Simulation summary

formula	symmetry	system	experiment	method	remark	volume [Å³ per atom]
Ag5Br2Cl3	Immm, #71	-	-	GGA-PBEsol	-	21.3
C2HfTi	R-3m, #166	-	-	GGA-PBE	-	11.4
PtSiZr	Pnma, #62	(001) biaxial strain, ε = +3%	unstrained PtSiZr (Pnma): volume = 16.17 Å³/atom (295 K, diffraction)	r2SCAN+D3(BJ)	-	16.8
Li6Hf2O7	C2/c	-1.2% uniaxial strain along [100]	-	SevenNet-0+D3(BJ) (machine-learned potential)	-	10.1
Hf4SSe5Te2	Pm, #6	-	-	PBE+D3(BJ)	-	25.0
Al3GaO6	R3, #146	-	-	MACE-MPA-0 (machine-learned potential)	-	9.0
Al5P2As2Sb	I-4m2	-	-	PET-OMAD-S (machine-learned potential)	-	23.0
HfO8Zr3	I-42m, #121	(110) biaxial strain, ε = +1.6%	-	GGA-PBE	-	11.7
BPO4	P1	-	BPO4 (P3121): volume = 9.48 Å³/atom (diffraction)	GGA-PBEsol	-	10.0
B2 CoTi	Pm-3m, #221	-	-	SevenNet-0 (machine-learned potential)	-	13.2
In2AsSb	P-4m2	-2.25% biaxial strain in the (100) plane	-	GGA-PBE	-	32.1
Ba6GeN2Te	P-6m2, #187	-	-	MACE-MPA-0 (machine-learned potential)	-	33.0
Ga4SeTe3	P3m1, #156	+2% strain applied along the [0001] axis	-	PET-OMat-S+D3(BJ) (machine-learned potential)	-	29.0
Nb2CSb MAX phase	P63/mmc	-	-	AM05	-	15.6
InGaO3	R3c	-	InGaO3 (P63/mmc): volume = 11.42 Å³/atom (diffraction)	MACE-MPA-0 (machine-learned potential)	-	11.4
Nb2O5	Cmmm, #65	-2.4% strain applied along the [100] axis	unstrained Nb2O5 (C2/c): volume = 11.91 Å³/atom (diffraction)	SevenNet-l3i5 (machine-learned potential)	-	14.3
Al2O6PbSn	R32, #155	under an applied pressure of 7.5 GPa	-	SevenNet-0 (machine-learned potential)	-	10.4
Ge2HfNi3Si2	Pm, #6	under an applied pressure of 3 GPa	-	GGA-PBE	-	14.6
AlCuPt	F-43m, #216	-	-	GGA-PBEsol	-	15.3
MoN2W	P-6m2, #187	P-6m2-ordered, unlike-pair fraction 8%	-	GGA-PBEsol	-	10.0
GdLaPd4	F-43m, #216	(001) biaxial strain, ε = -1%	-	PET-OMat-S (machine-learned potential)	-	19.7
CoNi3Si8	C2/m, #12	(100) biaxial strain, ε = +1%	-	vdW-DF-C09	-	13.3
1T-Te2Ti	P-3m1, #164	-	volume = 26.76 Å³/atom (diffraction)	LDA	-	24.3
Chevrel-phase Mo6PbS8	-	(0001) biaxial strain, ε = +1.2%	unstrained Mo6PbS8 (R-3): volume = 18.63 Å³/atom (diffraction)	GGA-PBEsol	-	18.5
rutile MoO2	P42/mnm, #136	-	volume = 11.02 Å³/atom (diffraction)	MACE-MPA-0 (machine-learned potential)	-	12.2
BaSrHf2O6	P4/mmm	-3% biaxial strain in the (001) plane	-	r2SCAN+rVV10	-	13.4
Ge2NbO6Sc	Amm2, #38	-	-	GGA-PBEsol	-	13.3
MoS4W	P-6m2, #187	(0001) biaxial strain, ε = -1%	-	GFN1-xTB (tight binding)	doubtful: it relaxed to a cell whose proportions differ from the given one's by over 8%	17.0
InN5Sc4	R-3m, #166	-	-	GGA-PBEsol	-	11.4
GeO2	P63/mmc, #194	-	GeO2 (P42/mnm): volume = 9.20 Å³/atom (diffraction)	GGA-PBEsol	doubtful	21.5
CdS3Zn2	I-4m2, #119	(001) biaxial strain, ε = -1%	-	GGA-PBE	-	21.9
Hg3S8Zn5	Pm, #6	+3% strain applied along the [010] axis	-	LDA	-	21.0